Simulation summary

B11 TiAu
functional: PET-OMAD-S (machine-learned potential)
volume: 16.4 Å3/atom
experiment: TiAu (Pm-3m): volume 17.23 Å³/atom (diffraction)

LuTiAl6 (P-6m2)
functional: hybrid DFT (HSE06)
volume: 17.0 Å3/atom